MoPt2-type Pt₂V
functional: MEAM (force field)
atomic volume: 14.4 Å³/atom
lab value: volume = 14.39 Å³/atom (diffraction)